- B6O (R-3m), +1.6% uniaxial strain along [1-100], other dimensions held: r2SCAN+rVV10 mean electron mass 0.33 electron masses
- Na2TiWO6 (R3): LDA+U mean electron mass 0.89 electron masses
- orthorhombic tridymite (SiO2) (C222_1), -1% uniaxial strain along [010]: GGA-PBE mean electron mass 0.55 electron masses [measured: SiO2 (amorphous): electron mass = 0.5 m_e (film, tunnelling effective mass, thermally grown thin oxide, Fowler-Nordheim tunnelling)]
- ordered Hf0.5Zr0.5Ge0.5Sn0.5O4 (I-4): RPBE mean electron mass 0.48 electron masses
- ordered Mg2Sn0.5Si0.5O4 (P2/m): GGA-PBE mean electron mass 0.35 electron masses
- rhombohedral perovskite LaAlO3, +3% biaxial strain in the (0001) plane: r²SCAN mean electron mass 1.01 electron masses
- Sr3Zr2SnO9 (P4/mmm): AM05 mean electron mass 0.42 electron masses
- Sr2OBr2 (Cmmm), on the lattice of Sr2OCl2: GGA-PBE mean electron mass 0.52 electron masses
- TaVO5 (P21/m), +1% uniaxial strain along [100], other dimensions held: GGA-PBEsol mean electron mass 2.36 electron masses
- PbCaTi2O6 (I-42m), on the lattice of PbCaHf2O6: WC (remark: doubtful) mean electron mass 0.82 electron masses
- BiSb5Te9, ultrathin sheet, +2% uniaxial strain along a shortest lattice vector, other dimensions held: GGA-PBE mean electron mass 0.09 electron masses
- PbSnO3 (C2/m): GGA-PBE mean electron mass 0.36 electron masses
- SiH (P-3m1): r2SCAN+D3(BJ) mean electron mass 0.31 electron masses
- ordered Ga0.5Al0.5Sb (Pmc2_1): r²SCAN (remark: doubtful) mean electron mass 0.24 electron masses
- ordered Sr0.5Ca0.5TiO3 (Cmmm): GGA-PBE mean electron mass 0.59 electron masses
- MgZn2O3 (P3m1): vdW-DF-C09 mean electron mass 0.22 electron masses
- SnO2 (C2), -1% biaxial strain in the (001) plane: GGA-PBEsol mean electron mass 0.57 electron masses [measured: unstrained SnO2 (P42/mnm): electron mass = 0.3 m_e (density-of-states)]
- ordered AlTe0.25Se0.375S0.375 (Cm), -1.5% biaxial strain in the (100) plane: rev-vdW-DF2 mean electron mass 0.46 electron masses
- GeSi2O6 (C222), -3% biaxial strain in the (001) plane: GGA-PBEsol (remark: doubtful: the differences between the cells may be largely numerical noise or rounding) mean electron mass 0.54 electron masses
- ordered SnGe0.5Si1.5N4 (Pm), +2.4% uniaxial strain along [001], other dimensions held: r²SCAN mean electron mass 0.33 electron masses
- GaAl2PAs2 (Imm2): LDA (remark: doubtful) mean electron mass 0.32 electron masses
- GaScAl2O6 (R3), -0.75% biaxial strain in the (0001) plane: GLLB-SC mean electron mass 0.48 electron masses
- Ag2TaNbO6 (R-3): GGA-PBE mean electron mass 0.46 electron masses
- AlBN2 (P3m1), +2% biaxial strain in the (0001) plane: GGA-PBE (remark: doubtful) mean electron mass 0.47 electron masses
- Cd2SO4 (P2/c): GGA-PBE mean electron mass 0.37 electron masses
- Zn2As2O7 (C2/m), +2% biaxial strain in the (010) plane: GGA-PBEsol mean electron mass 0.27 electron masses
- ordered Mg0.5Zn0.5O (P3m1), +1.5% biaxial strain in the (0001) plane: LDA mean electron mass 0.26 electron masses
- delta-Ga2O3: r²SCAN mean electron mass 0.25 electron masses [measured: Ga2O3 (beta, monoclinic, C2/m): electron mass = 0.28 m_e]
- HfZrSnO6 (P3m1): r²SCAN mean electron mass 0.76 electron masses
- ordered ZnSn0.5Si0.5O3 (R3), +2.4% biaxial strain in the (0001) plane: mBJ mean electron mass 0.35 electron masses
- GeSSe (Pc): GGA-PBEsol mean electron mass 0.63 electron masses
- BaBiO2Cl (Cmcm), -2% biaxial strain in the (001) plane: LDA (remark: doubtful) mean electron mass 0.70 electron masses